DFT results

1. Ba2MgIn3 (space group Cm, #8), at 1.5 GPa: HSE12s+SOC N(E) within ~0.2 eV of EF 0.444 states/eV per atom
2. CaRhNiSi2 (space group I-4m2, #119), +2.4% strain along [110], no Poisson relaxation: SevenNet-l3i5 (machine-learned potential) energy relative to the unstrained structure 4.574 meV per atom, axial stress under uniaxial loading (tensile positive) 3.570 GPa
3. Mo3TeS2Se3 (space group Cm, #8): LDA formation energy -0.74 eV atom⁻¹
4. ordered ZrBr2.5Cl0.5 (space group Amm2, #38): HSE06+D3(BJ) formation energy -1.80 eV atom⁻¹
5. PdF4 (space group Fdd2, #43): r2SCAN V/N 12.5 Å3/atom; vs experimental value: volume = 12.57 Å³/atom (diffraction)
6. Ta2W3Ti4 (space group P-3m1, #164): MACE-MPA-0 (machine-learned potential) (remark: without LO-TO splitting) maximum zone-center phonon frequency (no LO-TO splitting) 216 cm-1
7. VNi2Si2 (space group P4/mbm, #127): LDA N(E) within ~0.2 eV of EF 0.783 states/eV per atom
8. BaCdAgGe2 (space group I-4m2, #119): r2SCAN calculated band-gap energy 0.00 eV
9. In2Al2N3P (space group Cm): PBEsol V/N 15.0 Å3/atom
10. ScPd2Ag (space group P4/mmm, #123), fixed ScPd2Cu cell: rVV10 calculated band-gap energy 0.00 eV
11. Mg2TaN3 (space group Cmc21, #36): PBEsol calculated band-gap energy 2.95 eV
12. Sr2Cr3As2O2 (space group I-4m2, #119): LDA calculated band-gap energy 0.00 eV
13. SnTi2CGe2 (space group I-4m2, #119): PBEsol V/N 20.4 Å3/atom
14. Na3Ca3AsSb2 (space group P-62m, #189): r2SCAN V/N 27.4 Å3/atom
15. LaAuS3 (space group P21/m): SevenNet-l3i5+D3(BJ) (machine-learned potential) V/N 24.3 Å3/atom
16. α-PbO2-type GeO2, shear strain of +5.4% between the [001] and [010] directions: HSE06 lowest zone-center optical phonon frequency (negative if imaginary) 182.4 cm-1
17. ordered Ba0.5Sr0.5Ag2 (space group Immm, #71), fixed BaSrCu4 cell: HISS N(E) within ~0.2 eV of EF 0.356 states/eV per atom
18. ZnSiN2 (space group I-42d, #122), (110) plane strained biaxially by +2%, remaining dimensions unchanged: r2SCAN average nearest-neighbour interatomic distance 1.836 Å, minimum first-shell distance around Si 1.762 Å, d_max from Si to its first coordination shell 1.768 Å
19. W2IrNi (space group Pmm2): HSE06 (remark: doubtful: differences from other cells or methods may come from unequal k-meshes, smearings or other settings; without LO-TO splitting) maximum zone-center phonon frequency (no LO-TO splitting) 229 cm-1
20. AuIn3Sb2Te2 (space group P-4m2, #115), fixed AgIn3Sb2Te2 cell: r2SCAN calculated band-gap energy 0.00 eV
21. Pt4GaSi (space group P4/mmm, #123): MACE-MPA-0 (machine-learned potential) B0 174 GPa
22. Cu2Te2S (space group C2/m, #12): PBEsol (remark: without LO-TO splitting) maximum zone-center phonon frequency (no LO-TO splitting) 304 cm-1
23. AuZnIn (space group F-43m): HSE06 stiffness matrix element C44 17.42 GPa, isotropic Poisson ratio (VRH) 0.412, longitudinal wave velocity of the polycrystalline aggregate 3.163 km s⁻¹, vt (polycrystal) 1.222 km s⁻¹, ΘD (elastic) 149.1 K
24. BiSAt (space group P21/m, #11), +1.5% strain applied along the [100] axis: r2SCAN+D3(BJ) lowest zone-center optical phonon frequency (negative if imaginary) 37.59 cm-1
25. NaLiS (space group F-43m, #216): PBEsol ε(0) 7.9
26. CoAgTe4 (space group P2/m, #10): SevenNet-l3i5 (machine-learned potential) lowest zone-center optical phonon frequency (negative if imaginary) 44.23 cm-1
27. TaMoN (space group P4/nmm, #129): r2SCAN out-of-plane (c-axis) ρλ product 81.67 10⁻¹⁶ Ω m²
28. Ba2AlNbO6 (space group P4/mmm): r2SCAN+rVV10 orientationally averaged effective hole mass (harmonic average) 1.436 m_e
29. Cd2Zn3Te5 (space group I-4m2), +2.4% shear strain between [100] and [001]: AM05 energy relative to the unstrained structure 1.391 meV per atom, shear stress τ 0.557 GPa
30. YNbO4 (space group P21/c): MVS (remark: doubtful) conduction-band effective mass 0.72 m_e
31. rhombohedral LaGaO3 (space group R-3c, #167), under biaxial strain of +3.6% in the (0001) plane: HSE12s calculated band-gap energy 5.05 eV; vs experimental value: unstrained LaGaO3 (orthorhombic perovskite, Pnma): band gap = 4.4 eV
32. Mn2Fe2PdPt (space group P2/m, #10): r2SCAN (remark: not the ground state; without LO-TO splitting) maximum zone-center phonon frequency (no LO-TO splitting) 287 cm-1